DFT results

PBE+D3(BJ) predicts that rhombohedral AsSbSTe₂ in R3m, no. 160 (at 2 GPa) has a lowest zone-center optical phonon frequency (negative if imaginary) of 53.33 1/cm.
PET-OMat-S (machine-learned potential) predicts that orthorhombic Sr₂Cu₂SiGe in Pmm2, no. 25 has a mean atomic volume of 23.3 Å³/atom.
SevenNet-l3i5 (machine-learned potential) predicts that trigonal Hf₂Zr₃TaN₆ in P3m1, no. 156 has a mean atomic volume of 11.7 Å³/atom.
DFT-PBE predicts that MoPtSi in F-43m has a mean atomic volume of 17.3 Å³/atom.
PET-MAD-S 1.6 (machine-learned potential) predicts that InGaN2 in P3m1 has a formation energy per atom of -0.32 eV per atom.
HSE06@PBE gives trigonal Li₂SbOF₅ in P3₁, no. 144 (-0.8% biaxial strain in the (0001) plane) a computed electronic band gap of 4.48 eV.
HSE06@PBE gives Rb2BrI in P4/mmm a computed electronic band gap of 4.13 eV.
PBE+D3(BJ) predicts that CdI2-type VTe₂ has a near-Fermi-level density of states (DOS, window half-width ≈ 0.2 eV) of 0.666 states/eV per atom, an avg. Fermi velocity vF of 3.244 10⁵ m/s, a spin polarization near EF of 3.99 % and a highest spin magnetic moment among all atomic sites of 0.742 μ_B.
DFT-PBE predicts that tetragonal EuBi₂O₄Br in P4/mmm, no. 123 has a highest spin magnetic moment among all atomic sites of 6.004 μ_B.
rev-vdW-DF2 predicts that trigonal Sn₄C₃Ge in P3m1, no. 156 (-3.6% biaxial strain in the (11-20) plane) has a strain perpendicular to the (11-20) plane of 3.454 %.
DFT (LDA) gives cubic ordered Sn₀.₂₅Si₀.₇₅C in P-43m, no. 215 (+1% uniaxial strain along [111], other dimensions held) a strain-induced change in total energy of 1.677 meV atom⁻¹ and a uniaxial stress (+ tensile, − compressive) of 4.753 GPa.
DFT-r2SCAN predicts that tetragonal LaRu₂P₂ in I4/mmm, no. 139 (-1.2% biaxial strain in the (110) plane) has a mean atomic volume of 17.4 Å³/atom.
rigid-ion Morse (force field) gives GeSiO4 in P63 (-0.5% biaxial strain in the (0001) plane) (remark: doubtful) a strain-induced change in total energy of 0.667 meV atom⁻¹ and a ⟨σ∥⟩ (tension positive) of -1.134 GPa.
DFT (LDA) predicts that trigonal B₂NP in P3m1, no. 156 has a conduction-band effective mass of 0.41 m_e.
SevenNet-l3i5 (machine-learned potential) gives tetragonal Ta₄C₅ in I4/m, no. 87 a formation energy per atom of -0.24 eV per atom.
PET-MAD-S 1.6+D3(BJ) (machine-learned potential) gives Ga2SeS in P63mc (-1.5% biaxial strain in the (0001) plane) a mean atomic volume of 22.4 Å³/atom.
MACE-MPA-0 (machine-learned potential) predicts that trigonal Cu₂AsCl in P3m1, no. 156 (remark: without LO-TO splitting) has a highest optical phonon frequency at Γ of 240 1/cm.
DFT-PBE gives rhombohedral Mn₃Co₃S₈ in R-3m, no. 166 a mean atomic volume of 15.5 Å³/atom.
LAK gives tetragonal PbSnHf₂O₆ in P4/mmm, no. 123 (remark: doubtful: it includes the strain energy of another functional's geometry) a formation energy per atom of -2.78 eV per atom.
SCAN predicts that orthorhombic Nb₂Mo₂Ge₃Si₅ in Amm2, no. 38 has a computed electronic band gap of 0.00 eV.
MACE-MPA-0+D3(BJ) (machine-learned potential) gives trigonal LaSc₂N₃ in P-3m1, no. 164 a formation energy per atom of -1.79 eV per atom.
DFT-PBE predicts that tetragonal MnCoNi₄Al₄ in P4mm, no. 99 (+3% biaxial strain in the (001) plane) has a lattice parameter a of 2.985 Å, a c lattice constant of 13.85 Å, a volumetric mass density of 6.147 g cm⁻³, a mean NN distance of 2.511 Å, a shortest Mn nearest-neighbour distance of 2.509 Å and a maximum distance from Mn to its first-shell neighbors of 2.985 Å.
PBE+D3(BJ) gives Au in Fm-3m (-2.25% biaxial strain in the (001) plane) a computed electronic band gap of 0.00 eV. In experiments on unstrained Au (Fm-3m), the band gap is 0 eV (a metal, no gap).
optB86b-vdW gives tetragonal ordered AlP₀.₅As₀.₅ in P-4m2, no. 115 a computed electronic band gap of 1.25 eV.
DFT-r2SCAN gives daubréelite (FeCr₂S₄) a near-Fermi-level density of states (DOS, window half-width ≈ 0.4 eV) of 0.375 states/eV per atom, a spin polarization near EF of 99.29 % and a highest spin magnetic moment among all atomic sites of 3.258 μ_B. When it is measured, the ordered moment is 3.69 μB (for Fe, at 4 K, by neutron diffraction, on a powder).
optB88-vdW predicts that a two-dimensional (2D) nanosheet of ordered MoSe₀.₅Te₁.₅ (-0.5% uniaxial strain in its plane, at right angles to a shortest lattice vector) (remark: doubtful) has an electron affinity χ of 3.80 eV.
rev-vdW-DF2 gives Ge2Ni2O5 in P-3m1 a formation energy per atom of -0.87 eV per atom.
DFT-PBE gives cubic WO₃ (-2% uniaxial strain along [110]) (remark: without LO-TO splitting) a highest optical phonon frequency at Γ of 583 1/cm.
LDA (VWN) predicts that bcc Al has a computed electronic band gap of 0.00 eV. In experiments on Al (phase not stated), the band gap is 0 eV (a metal, no gap).
vdW-DF-C09 gives monoclinic HFeO₂ in Cm, no. 8 a net magnetization of 0.00 μ_B/atom.
DFT (LDA) gives monoclinic ScGa₂PO₇ in Cm, no. 8 (+1.5% uniaxial strain along [010]) a strain-induced change in total energy of 0.729 meV atom⁻¹ and a uniaxial stress (+ tensile, − compressive) of 1.637 GPa.
DFT (LDA) gives PdF2-type MgF₂ (remark: without LO-TO splitting) a highest optical phonon frequency at Γ of 483 1/cm. When MgF2 (rutile, P42/mnm) is measured, the highest zone-centre phonon is 511.2 cm⁻¹ (single crystal, 300 K, Raman spectroscopy).